Calculated properties

Calculations on GdHf16V(CN2)9N18 (space group Cm) with r2SCAN yield a mean atomic volume of 12.4 A^3/atom.
Calculations on CdZnS2 (space group Pmn2_1) with r2SCAN+rVV10 yield a mean atomic volume of 22.0 A^3/atom.
Calculations on CsMn6Ni4As2 (space group I4/mmm) with r2SCAN yield a mean atomic volume of 17.5 A^3/atom.
Calculations on Y6Mg3O2N2Se6F2 (space group P-1) with r2SCAN+rVV10 yield a mean atomic volume of 18.7 A^3/atom.
Calculations on TiRh3Al2 (space group Immm) with r2SCAN yield a mean atomic volume of 13.8 A^3/atom.
With r2SCAN+U, we obtain for NaCa6O6(O2) (space group P2_1/c) a mean atomic volume of 13.5 A^3/atom.
With r2SCAN, we obtain for La3Ge2Si (space group Pnma) a mean atomic volume of 26.6 A^3/atom.
With r2SCAN+rVV10, we obtain for Bi3SbS6 (space group P21/m) a mean atomic volume of 25.8 A^3/atom.
Calculations on Sc3Os2Si3 (space group Cmcm) with r2SCAN yield a mean atomic volume of 16.9 A^3/atom.
With r2SCAN+rVV10, we obtain for CaTa2O5(OH)2 (space group Amm2) a mean atomic volume of 12.2 A^3/atom.
With HSE06, we obtain for Mg2ZnBeTe4 (space group I-4) a mean atomic volume of 29.4 A^3/atom.
In experiments on TiAu (Pm-3m), the volume is 17.23 Å³/atom (diffraction). Calculations on TiAu (space group Cmcm) with r2SCAN yield a mean atomic volume of 17.3 A^3/atom.